Computed values

[r²SCAN] orthorhombic Mo3CB2 (space group Amm2), on the lattice of Ta3CB2: density of states within about 0.4 eV of the Fermi level = 0.493 states/eV per atom
[MACE-MPA-0 (machine-learned potential)] Sc3In2N5 (space group R-3m): bulk modulus = 175 GPa
[PBEsol] cubic Mn (space group Fm-3m) (remark: doubtful): density of states within about 0.2 eV of the Fermi level = 1.510 states/eV per atom, mean Fermi velocity = 3.947 10⁵ m/s
[r²SCAN] ordered W0.5Mo0.5O3, 2D slab, +0.75% biaxial strain in its plane (remark: doubtful): ionization energy = 8.25 eV
[PBE] tetragonal CaCu2O2 (space group I41/amd): lowest optical phonon at the zone centre (negative if imaginary) = -27.26 cm⁻¹, mean electronic relative permittivity = 6.410, long-wavelength refractive index (mean over directions) = 2.532
[PBE] Si-II: density = 3.030 g/cm³, mean distance to the nearest neighbour = 2.507 Å, lattice constant a = 4.838 Å, lattice constant c = 2.630 Å, shortest distance from Si to another atom = 2.507 Å; vs experiment: Si (Fd-3m): density = 2328 kg/m³ (300 K, n-type)
[r²SCAN] tetragonal Ce3ZrO8 (space group P4/mmm) (remark: doubtful): electron effective mass = 3.36 electron masses
[PBEsol] ordered Hf0.75Ti0.25S0.25Se1.75, 2D slab, +1% biaxial strain in its plane: mean distance to the nearest neighbour = 2.587 Å, height between the outermost atoms = 3.216 Å, shortest distance from Hf to its first shell of neighbours = 2.524 Å, longest distance from Hf to its first shell of neighbours = 2.681 Å
[r²SCAN+D3(BJ)] monoclinic ordered HfSnS2.5Se1.5 (space group Pm): formation energy = -1.09 eV per atom
[r²SCAN] monoclinic ordered GaAs0.25Sb0.75 (space group Cm): shortest distance from As to its first shell of neighbours = 2.467 Å, longest distance from As to its first shell of neighbours = 2.537 Å
[LDA] tetragonal ordered Mg0.5Zn0.5O (space group P-4m2), -3% biaxial strain in the (001) plane: lowest optical phonon at the zone centre (negative if imaginary) = 168.6 cm⁻¹, mean electronic relative permittivity = 3.691, long-wavelength refractive index (mean over directions) = 1.921, birefringence (extraordinary less ordinary index) = -0.031
[LDA] Na5LiSe6 (space group P-62m), at 6 GPa: volume = 20.2 Å³ per atom
[PBEsol] tetragonal Ba3TiO5 (space group I4/mcm), at 4 GPa: electron effective mass = 1.27 electron masses
[SevenNet-0 (machine-learned potential)] trigonal Ag3IBr2 (space group P-3m1): volume = 26.4 Å³ per atom
[PBE] alpha-Co: lowest optical phonon at the zone centre (negative if imaginary) = 148.6 cm⁻¹
[SevenNet-l3i5 (machine-learned potential)] tetragonal perovskite BaTiO3, -1% uniaxial strain along [100] (remark: without LO-TO splitting): highest zone-center phonon = 570 cm⁻¹; vs experiment: unstrained BaTiO3 (P4mm): highest zone-centre phonon = 515 cm⁻¹ (single crystal, Raman)
[r²SCAN] NbZr2O6 (space group Immm): formation energy = -3.28 eV per atom
[PBE+U] trigonal Na2V2B2O7 (space group P-31c): lattice constant a = 5.067 Å, lattice constant c = 15.79 Å
[RPBE] orthorhombic ordered Hf0.5Zr0.5O2 (space group Pban): calculated band gap = 4.21 eV
[r²SCAN+rVV10] Sb2Te2S (space group R3m) (remark: doubtful: it includes the strain energy of another functional's geometry): formation energy = -0.15 eV per atom
[SCAN] rock-salt PbSe (space group Fm-3m): volume = 29.1 Å³ per atom; vs experiment: volume = 28.67 Å³/atom (298 K, diffraction)
[GFN1-xTB (tight binding)] tetragonal AgCu2I3 (space group I-4m2): calculated band gap = 2.58 eV
[GFN1-xTB (tight binding)] trigonal ordered NbMoS2.5Se1.5 (space group P3m1), +2.4% biaxial strain in the (0001) plane, other dimensions held: density of states within about 0.4 eV of the Fermi level = 0.558 states/eV per atom
[PBEsol] orthorhombic NaCuVO4 (space group Cmcm): formation energy = -1.71 eV per atom